Calculated properties

1. I₆Li₂Ti (P-31m): r2SCAN-L (remark: doubtful) me* 2.33 m₀
2. C3Se2 (Cmce): rev-vdW-DF2 me* 0.95 m₀
3. Cl₃InK (R3): WC orientationally averaged effective hole mass (harmonic average) 1.366 m₀
4. HfNbS₃Te (P3m1): r2SCAN+rVV10 volume per atom 22.6 Å^3/atom
5. Co₉CuTiW (R3m), -0.75% uniaxial strain along [1-100]: r²SCAN (remark: doubtful) net magnetization 0.86 Bohr magnetons per atom
6. CaLi (Pm-3m): mBEEF enthalpy of formation 0.00 eV per atom
7. LuMoN3 (Ama2): r²SCAN theoretical bandgap 1.21 eV
8. S₅V₂ (P2₁/m), +1% uniaxial strain along [010], other dimensions held: rev-vdW-DF2 density of states within about 0.4 eV of the Fermi energy 0.267 states/eV per atom, strain energy per atom 0.742 meV atom⁻¹, longitudinal stress in uniaxial tension (+) or compression (−) 1.358 GPa
9. ordered Mg₀.₂Hg₀.₈S (P3m1), P3m1 order with 20% unlike pairs: r²SCAN (remark: doubtful: two programs disagree under PBEsol) enthalpy of formation -0.48 eV per atom
10. Ca₂O₄Pb (I4/mmm), on the lattice of Ca2ZrO4: MGGAC me* 0.41 m₀
11. In₂Rh (Pnma): r²SCAN crystal density 9.370 g/cm³, mean NN distance 2.738 Å, cell parameter a 6.556 Å, b lattice parameter 3.817 Å, c lattice constant 9.420 Å, minimum Rh–neighbor distance d_min 2.714 Å
12. Hg₂InY₂ (P4/mbm): LAK density of states within about 0.2 eV of the Fermi energy 0.550 states/eV per atom
13. C₂₆H₁₂Br₄GaS₁₄ (P2₁/m), +1.6% biaxial strain in the (001) plane: r2SCAN+D3(BJ) maximum first-shell Br–neighbour separation r_max 2.345 Å
14. CCl3F3Si (C2/m), +0.8% uniaxial strain along [100]: SevenNet-l3i5+D3(BJ) (machine-learned potential) volume per atom 21.6 Å^3/atom [lab value: unstrained CCl3F3Si (C2/m): volume = 21.24 Å³/atom (diffraction)]
15. Cu₄IrMo (F-43m): PET-OMAD-S (machine-learned potential) (remark: without LO-TO splitting) highest optical phonon frequency at Γ 420 1/cm
16. NbTeTi (P4/nmm), on the lattice of TiNbSe: TPSS density of states within about 0.2 eV of the Fermi energy 0.748 states/eV per atom
17. CdK₂ (P6/mmm): PBEsol enthalpy of formation 0.14 eV per atom
18. GdH₂I₄La (C2/m): HSE06+D3(BJ) theoretical bandgap 3.54 eV
19. SiSn (I-4), +0.8% biaxial strain in the (001) plane: HSE06 cell parameter a 9.522 Å, c lattice constant 5.947 Å, crystal density 4.521 g/cm³, mean NN distance 2.519 Å, shortest Sn–neighbor distance in the first coordination shell 2.607 Å, maximum first-shell Sn–neighbour separation r_max 2.789 Å
20. In3GaTeSe3 (Pm), Pm order with 28% unlike pairs: HSE06+D3(BJ) theoretical bandgap 0.73 eV
21. Pt₈TaZr (Cmmm): optB88-vdW (remark: doubtful: it includes the strain energy of another functional's geometry) enthalpy of formation -0.37 eV per atom
22. Pb₃Se₂Te₂Zn (R-3m): M06-SX theoretical bandgap 0.63 eV
23. BaMo₂O₈Pb (I-4): revTPSS (remark: doubtful: it includes the strain energy of another functional's geometry) enthalpy of formation -2.10 eV per atom
24. Ba₅Bi₂O₂ (P4/mmm): TPSSh volume per atom 34.3 Å^3/atom
25. ordered In₀.₂₅Al₀.₇₅P (Amm2), +1% biaxial strain in the (100) plane: r2SCAN0 theoretical lowest direct bandgap 2.968 eV
26. CNRb (Pmmn), on the lattice of KCN: r²SCAN theoretical bandgap 5.31 eV
27. Al₄As₄InP (R3m): SCAN orientationally averaged effective hole mass (harmonic average) 0.277 m₀
28. Al₄CoMnO₈ (F-43m): r2SCAN+rVV10 (remark: not the ground state) me* 4.69 m₀
29. AgCl₁₂Sb₂ (P-1): r2SCAN+D3(BJ) volume per atom 25.9 Å^3/atom
30. CoLaPb₆ (P4/mmm): LDA theoretical bandgap 0.00 eV
31. Co₂Ge₃Ni (P4/mmm): PBEsol density of states within about 0.2 eV of the Fermi energy 0.713 states/eV per atom, spin polarisation near the Fermi level -40.11 %, highest spin magnetic moment among all atomic sites 0.623 Bohr magnetons
32. Fe₆GeIn (P4/mmm): r²SCAN density of states within about 0.2 eV of the Fermi energy 0.467 states/eV per atom, spin polarisation near the Fermi level -7.37 %, highest spin magnetic moment among all atomic sites 2.752 Bohr magnetons